formula, space group, case, experimental value, functional, average volume per atom [A^3/atom]
wurtzite GaAs, -, -2.4% isotropic strain within the (0001) plane, unstrained GaAs (F-43m): volume = 22.59 Å³/atom (diffraction), DFT (PBE), 22.8
monoclinic PtNiGeSi, #6, -2% isotropic strain within the (010) plane, -, DFT (PBE), 14.3
PtNiSi2, Pmc21, at 15 GPa, -, optB86b-vdW, 12.7
rhombohedral CaTi4S8, #166, -, -, MACE-MPA-0 (machine-learned potential), 21.2
orthorhombic RbO, #71, -, -, DFT (PBE), 23.2
orthorhombic GdFeGa2, #65, -, -, PET-OMat-S (machine-learned potential), 19.2
orthorhombic Cu2GaAlO4, #58, -4.5% isotropic strain within the (001) plane, -, DFT (PBEsol), 9.9
B6P5N, Cm, -, -, GFN1-xTB (tight binding), 10.8